Formula, Space group, System, Functional, Result, measured
AlGa7N8, #8, uniaxial strain ε = -1% along [010], GGA-PBE, lattice constant a 10.46 Å; b-axis length 6.349 Å; c-axis lattice parameter 5.571 Å; ρ 5.631 g/cm³; nearest-neighbor distance averaged over all atoms 1.942 Å; shortest N–X distance (X in the first shell) 1.905 Å, -
TaW4GeSi9, I4mm, -0.5% biaxial strain in the (001) plane, GGA-PBE, lattice constant a 3.233 Å; c-axis lattice parameter 40.01 Å; ρ 9.859 g/cm³; nearest-neighbor distance averaged over all atoms 2.629 Å; shortest Ta–X distance (X in the first shell) 2.664 Å; d_max from Ta to its first coordination shell 2.706 Å, -
MoZrC2, #123, uniaxial strain ε = +1.5% along [001], GGA-PBEsol, lattice constant a 3.175 Å; c-axis lattice parameter 4.527 Å; ρ 7.683 g/cm³; nearest-neighbor distance averaged over all atoms 2.245 Å; shortest C–X distance (X in the first shell) 2.245 Å; d_max from C to its first coordination shell 2.264 Å, -
Sn3Zr5Se, #193, "biaxial ε∥ = -0.8%, (0001) plane", GGA-PBEsol, lattice constant a 8.474 Å; c-axis lattice parameter 6.014 Å; ρ 7.915 g/cm³; nearest-neighbor distance averaged over all atoms 2.826 Å; shortest Zr–X distance (X in the first shell) 2.682 Å; d_max from Zr to its first coordination shell 3.213 Å, -
Ge3Si7, #8, -, GGA-PBE, lattice constant a 20.41 Å; b-axis length 3.931 Å; c-axis lattice parameter 5.551 Å; ρ 3.211 g/cm³; nearest-neighbor distance averaged over all atoms 2.388 Å; β angle of the conventional unit cell 105.8 °, -
In2Na2GeS6, #9, uniaxial strain ε = +0.75% along [100], GGA-PBE, lattice constant a 12.35 Å; b-axis length 8.010 Å; c-axis lattice parameter 12.53 Å; ρ 3.056 g/cm³; nearest-neighbor distance averaged over all atoms 2.431 Å; shortest Na–X distance (X in the first shell) 2.793 Å, "In2Na2GeS6 (Cc): a = 12.165, b = 7.821, c = 12.236 Å (single crystal, 293 K, single-crystal X-ray diffraction, on the paper's own axes); unstrained In2Na2GeS6 (monoclinic, Cc): density = 3.256 g/cm³ (from X-ray cell)"
InSc7N8, #12, -, GGA-PBE, lattice constant a 11.12 Å; b-axis length 6.415 Å; c-axis lattice parameter 5.558 Å; ρ 4.814 g/cm³; nearest-neighbor distance averaged over all atoms 2.235 Å; β angle of the conventional unit cell 109.5 °, -
W4K3O12, #229, under an applied pressure of 8 GPa, GGA-PBEsol, lattice constant a 7.688 Å; ρ 7.635 g/cm³; nearest-neighbor distance averaged over all atoms 2.046 Å, -
Ni2NBr, #156, under an applied pressure of 15 GPa, GGA-PBEsol, lattice constant a 3.140 Å; c-axis lattice parameter 5.823 Å; ρ 7.056 g/cm³; nearest-neighbor distance averaged over all atoms 1.916 Å; shortest N–X distance (X in the first shell) 1.731 Å; d_max from N to its first coordination shell 1.816 Å, -
Mn4LiNaS8, #216, under an applied pressure of 5 GPa, GGA-PBEsol, lattice constant a 9.708 Å; ρ 3.675 g/cm³; nearest-neighbor distance averaged over all atoms 2.292 Å; shortest S–X distance (X in the first shell) 2.279 Å; d_max from S to its first coordination shell 2.401 Å; relative volume variation -5.721 %, -
ZrCo2Si2, #139, "biaxial ε∥ = +1.5%, (001) plane", GGA-PBEsol, lattice constant a 3.759 Å; c-axis lattice parameter 9.473 Å; ρ 6.583 g/cm³; nearest-neighbor distance averaged over all atoms 2.364 Å; shortest Co–X distance (X in the first shell) 2.229 Å; d_max from Co to its first coordination shell 2.229 Å, -
HfTiCN, #166, uniaxial strain ε = -1% along [11-20], GGA-PBEsol, lattice constant a 3.126 Å; c-axis lattice parameter 30.52 Å; ρ 9.795 g/cm³; nearest-neighbor distance averaged over all atoms 2.177 Å; shortest C–X distance (X in the first shell) 2.176 Å; d_max from C to its first coordination shell 2.228 Å, -
ScYN2, #141, -, GGA-PBEsol, lattice constant a 4.690 Å; c-axis lattice parameter 9.293 Å; ρ 5.261 g/cm³; nearest-neighbor distance averaged over all atoms 2.269 Å, -
KO4Cl, F-43m, at 1.5 GPa, GGA-PBE, lattice constant a 7.427 Å; ρ 2.246 g/cm³; nearest-neighbor distance averaged over all atoms 1.737 Å; shortest Cl–X distance (X in the first shell) 1.463 Å; d_max from Cl to its first coordination shell 1.463 Å; relative volume variation -7.811 %, "KO4Cl (cubic, F-43m) at ambient pressure: a = 7.47 Å (high-temperature phase above 299.5 C), density = 2.177 g/cm³ (613 K, X-ray density, X-ray powder diffraction)"
Fe2Ti3Ge, #227, -, GGA-PBE, lattice constant a 11.05 Å, -
PdPtGeSi, #11, "biaxial ε∥ = +0.5%, (001) plane", GGA-PBE, lattice constant a 5.772 Å; b-axis length 3.631 Å; c-axis lattice parameter 6.138 Å; ρ 10.38 g/cm³; nearest-neighbor distance averaged over all atoms 2.470 Å; shortest Ge–X distance (X in the first shell) 2.551 Å, -
BiSnInAg9, #156, "biaxial ε∥ = -1%, (0001) plane", GGA-PBE, lattice constant a 6.020 Å; c-axis lattice parameter 7.540 Å; ρ 9.918 g/cm³; nearest-neighbor distance averaged over all atoms 2.987 Å; shortest Sn–X distance (X in the first shell) 3.011 Å; d_max from Sn to its first coordination shell 3.039 Å, -
Bi2OSe2, #129, -, PBE+D3(BJ), lattice constant a 4.043 Å; c-axis lattice parameter 14.58 Å; ρ 8.250 g/cm³; nearest-neighbor distance averaged over all atoms 2.592 Å, -
Pt5La, #191, uniaxial strain ε = +1.6% along [1-100], r²SCAN, lattice constant a 5.478 Å; c-axis lattice parameter 4.393 Å; ρ 16.40 g/cm³; nearest-neighbor distance averaged over all atoms 2.769 Å; shortest Pt–X distance (X in the first shell) 2.693 Å; d_max from Pt to its first coordination shell 2.739 Å, "unstrained Pt5La (P6/mmm): a = 5.393, c = 4.388 Å"
Al4Se3Te3, #10, "biaxial ε∥ = +0.75%, (001) plane", PBE+D3(BJ), lattice constant a 6.660 Å; b-axis length 3.850 Å; c-axis lattice parameter 9.515 Å; ρ 5.056 g/cm³; nearest-neighbor distance averaged over all atoms 2.595 Å; shortest Te–X distance (X in the first shell) 2.650 Å, -
Hf9Fe8Ni3, I4/m, -, GGA-PBE, lattice constant a 9.749 Å; c-axis lattice parameter 6.340 Å, -
half-Heusler ZnNiSb, -, -, GGA-PBEsol, lattice constant a 5.848 Å; ρ 8.165 g/cm³; nearest-neighbor distance averaged over all atoms 2.532 Å; shortest Ni–X distance (X in the first shell) 2.532 Å; d_max from Ni to its first coordination shell 2.532 Å, -
SnIn4Ag3, #6, uniaxial strain ε = +2% along [001], GGA-PBEsol, lattice constant a 5.420 Å; b-axis length 4.482 Å; c-axis lattice parameter 7.383 Å; ρ 8.357 g/cm³; nearest-neighbor distance averaged over all atoms 2.852 Å; shortest In–X distance (X in the first shell) 2.779 Å, -
Fe4NdRbAs4, #123, -, GGA-PBE, lattice constant a 3.984 Å; c-axis lattice parameter 12.28 Å, -